DFT results

CoFe3 (Pm-3m, #221)
functional: LAK
net moment: 2.56 μB per atom
experiment: Fe0.75Co0.25 (alloy, Im-3m): saturation moment per atom 2.45 μB (magnetization)

bcc elemental iron, uniaxial strain ∥ [001]: +2.4%, transverse dimensions constant
functional: DFT (PBEsol)
net moment: 2.13 μB per atom
experiment: unstrained Fe (Im-3m): saturation moment per atom 2.22 μB (magnetization)

AlFe2Mo (I4/mmm, #139)
functional: DFT (PBEsol)
net moment: 0.00 μB per atom

AuV4O10 (C2/m, #12)
functional: r2SCAN meta-GGA
net moment: 0.07 μB per atom

MnSbTe3 (C2/m, #12)
functional: DFT-LDA
net moment: 0.00 μB per atom

AlMn3C (Pm-3m, #221), -0.8% [110] uniaxial strain
functional: revPBE
net moment: 0.78 μB per atom
experiment: unstrained AlMn3C (Pm-3m): saturation moment per atom 0.756 μB

ReAuAgCl6 (R3, #146)
functional: PW91
net moment: 0.33 μB per atom

SnMn2CdO6 (R3, #146)
functional: BLYP
net moment: 0.79 μB per atom

NiBF5 (P4/n)
functional: PBE+U
net moment: 0.00 μB per atom

B2 RhMn, biaxial ε∥ = +2%, (001) plane
functional: revPBE
net moment: 2.06 μB per atom

Sr6V5O15 (P1)
functional: r2SCAN meta-GGA
net moment: 0.27 μB per atom

Hf2CoNi3Si4 (C222), -2.25% biaxial strain in the (100) plane
functional: WC
net moment: 0.05 μB per atom

CoPtPdNi (P4mm)
functional: DFT (PBE)
net moment: 0.81 μB per atom

CoFe7 (Immm, #71)
functional: DFT (PBEsol)
net moment: 2.21 μB per atom

NiPtFe2 (Pmmm, #47), same cell size and shape as Fe2PtPd
functional: SCAN
net moment: 1.81 μB per atom

Li3Mn (P4/mmm, #123)
functional: vdW-DF2
net moment: 0.00 μB per atom

vanadium(IV) oxide(B), biaxial ε∥ = +1%, (100) plane
functional: HSE06 hybrid DFT
net moment: 0.33 μB per atom

CoFeB2 (Pmn21, #31), biaxially strained by -1.5% in the (010) plane, cell otherwise fixed
functional: revPBE
net moment: 0.29 μB per atom

ZrCrCN (P4/mmm, #123)
functional: DFT-LDA
remark: not the ground state
net moment: 0.58 μB per atom

CoNiC2O6 (R-3, #148)
functional: DFT-LDA
net moment: 0.50 μB per atom

MnHfSr2O6 (P4/mmm, #123), Pmmm initial structure
functional: DFT (PBEsol)
net moment: 0.30 μB per atom

MoV2NbO6 (R3, #146)
functional: DFT (PBEsol)
remark: doubtful
net moment: 0.28 μB per atom

Pd2EuSi (Pnma, #62)
functional: PBE+U
net moment: 1.77 μB per atom

H2CuSiO4 (Pm, #6)
functional: DFT (PBEsol)
net moment: 0.12 μB per atom

Ti2NiMnO6 (R3, #146), +2.25% shear deformation between [11-20] and [0001]
functional: PBEsol+U
net moment: 0.30 μB per atom

V2InAgO6 (P4/mmm, #123)
functional: r2SCAN meta-GGA
remark: doubtful
net moment: 0.15 μB per atom

NdOBr (neodymium oxide bromide) (Cmme, #67), -0.75% [100] uniaxial strain
functional: DFT (PBEsol)
net moment: 0.00 μB per atom

CuCa2B2O6 (R-3m, #166), pressure: 12 GPa
functional: DFT (PBE)
net moment: 0.09 μB per atom

L12 trinickel aluminide
functional: DFT (PBEsol)
net moment: 0.17 μB per atom
experiment: saturation moment per atom 0.0563 μB (magnetization measurement)

Pb4Fe3Ru (R3, #146)
functional: DFT (PBE)
net moment: 0.93 μB per atom

Ni3Fe2Mn (P2/m, #10), biaxial ε∥ = +1%, (001) plane
functional: DFT (PBE)
net moment: 1.77 μB per atom

FeNbO4 (Cmmm)
functional: SCAN
remark: not the ground state
net moment: 0.83 μB per atom